- CoNb4Ni7 (space group P-3m1, No. 164): DFT-PBEsol atomic volume 12.4 Å³ per atom
- Ga3Hf4SiTa4 (space group P2, No. 3): DFT-HSE06 atomic volume 17.9 Å³ per atom
- Pb5CdS6 (space group C2/m): DFT-r2SCAN atomic volume 25.6 Å³ per atom
- Li2CuSbS4 (space group Pc): DFT-PBEsol atomic volume 20.6 Å³ per atom
- SiTe (space group R-3m): rVV10 atomic volume 26.8 Å³ per atom
- Ni5RhTi6 (space group C2/m, No. 12): DFT-PBEsol atomic volume 13.2 Å³ per atom
- Al2SSe2 (space group Imm2): PET-OMAD-S+D3(BJ) (machine-learned potential) atomic volume 22.3 Å³ per atom
- Al2Te2ClI (space group P1): r²SCAN+D3(BJ) atomic volume 34.6 Å³ per atom
- CHfNb (space group Cm, No. 8): vdW-DF2 atomic volume 15.9 Å³ per atom
- CoTaV (space group Ima2, No. 46): DFT-r2SCAN atomic volume 13.9 Å³ per atom
- As2In4NP (space group Pmm2, No. 25): PET-OMAD-S (machine-learned potential) atomic volume 23.8 Å³ per atom
- tetragonal chromium monoboride: BEEF-vdW atomic volume 8.3 Å³ per atom [experimental value: CrB (Cmcm): volume 8.50 Å³/atom (diffraction)]
- cobalt phosphosulfide (CoPS) (space group Pmn21, No. 31): r²SCAN+rVV10 atomic volume 13.3 Å³ per atom
- potassium tetrafluoropalladate(II) (K2PdF4) (space group C2/m, No. 12): CHGNet 0.3.0+D3(BJ) (machine-learned potential) atomic volume 17.5 Å³ per atom
- Co4Ga3Hf2 (space group C2/m, No. 12): DFT-PBEsol atomic volume 13.6 Å³ per atom
- AlCu8InLa2 (space group Immm, No. 71): SevenNet-0 (machine-learned potential) atomic volume 17.1 Å³ per atom